First-principles data

LDA gives Zn3SSe2 (I-4m2) a lowest optical phonon frequency at Γ (imaginary shown as negative) of 65.25 cm^-1.
r2SCAN+SOC predicts that K2SeI4 (I4/mmm) (+3.38% shear strain between [001] and [110]) has an E(ε) − E(0) of 0.563 meV atom⁻¹ and a shearing stress (τ) of 0.123 GPa.
When SrHfO3 (Pnma) is measured, the band gap is 6.1 eV (film, spectroscopic ellipsometry). DD-RSH-CAM predicts that SrHfO3 (#161) (in the unit cell of CaHfO3) has a calculated minimum direct energy gap of 7.406 eV.
rSCAN predicts that PtSn3S7Se (#160) has a calculated E_g of 0.9 eV.